Simulation summary

PBEsol predicts that MnP in Pnma has a DOS within ~0.2 eV of EF of 0.650 states/eV per atom, a spin polarisation near the Fermi level of -20.34 % and a largest local magnetic moment (spin contribution) of 1.236 Bohr magnetons. In experiments on MnP (Pnma), the ordered moment is 1.3 μB (for Mn).
PBE gives Hf1 Ru2 Sc1(110) surface in P4/mmm, No. 123 (film 6.8 angstroms in thickness) a DOS within ~0.2 eV of EF of 1.032 states/eV per atom.
PBE predicts that the (11-20) surface of InAuPdSn in P3m1 (4.2 Å film) (remark: doubtful) has a DOS within ~0.2 eV of EF of 0.436 states/eV per atom.
PBEsol gives Pt1 Sn4(001) surface in Ccce, No. 68 (film 9.6 angstroms in thickness) a DOS within ~0.2 eV of EF of 0.554 states/eV per atom.
PW91 gives a (001)-oriented film of Au2 Nb3 (approximately 8 Å thick, with Hg on the outermost Au sites) (remark: doubtful) a DOS within ~0.2 eV of EF of 1.019 states/eV per atom.
PBEsol gives a (100) film of Ag3Sn (about 7 Å thick) (remark: doubtful) a DOS within ~0.2 eV of EF of 0.303 states/eV per atom.
r2SCAN gives Au3 K2 in Immm, No. 71 a DOS within ~0.2 eV of EF of 0.196 states/eV per atom.
PBE predicts that Hf3 Zr2(001) surface in C2/m, No. 12 (film 7.2 angstroms in thickness) has a DOS within ~0.2 eV of EF of 1.445 states/eV per atom.
PBEsol predicts that Ag1 Al5 Cu4(010) surface in Cm, No. 8 (film 8.2 angstroms in thickness) has a DOS within ~0.2 eV of EF of 0.342 states/eV per atom.
optB86b-vdW predicts that a (110) film of NiFe (about 9 Å thick ({100} on the underlying cubic axes), with Mn for the outermost Fe) has a DOS within ~0.2 eV of EF of 0.908 states/eV per atom, a spin polarisation near the Fermi level of -46.73 % and a largest local magnetic moment (spin contribution) of 3.783 Bohr magnetons.
PBE+D3(BJ) predicts that a (100)-oriented film of As1 Bi1 (approximately 11 Å thick, with Sb on the outermost As sites) (remark: doubtful) has a DOS within ~0.2 eV of EF of 0.115 states/eV per atom.
LDA predicts that a nanosheet of Mo4 S1 Se1 Te6 in Pm, No. 6 (2L) has a DOS within ~0.2 eV of EF of 0.325 states/eV per atom.
vdW-DF-C09 gives Ge1 Si1 Ti2(010) surface in Cmmm, No. 65 (film 8.6 angstroms in thickness) a DOS within ~0.2 eV of EF of 0.730 states/eV per atom.
PBE+D3 gives Al4 Au1 Cu1(100) surface in I422, No. 97 (film 12.3 angstroms in thickness) a DOS within ~0.2 eV of EF of 0.371 states/eV per atom.
PBE predicts that hcp Hf(11-20) surface in P63/mmc, No. 194 (film 4.8 angstroms in thickness) has a DOS within ~0.2 eV of EF of 1.079 states/eV per atom.
r2SCAN predicts that Ge1 Ni2 Y2(100) surface in Immm, No. 71 (film 4.1 angstroms in thickness) has a DOS within ~0.2 eV of EF of 0.738 states/eV per atom.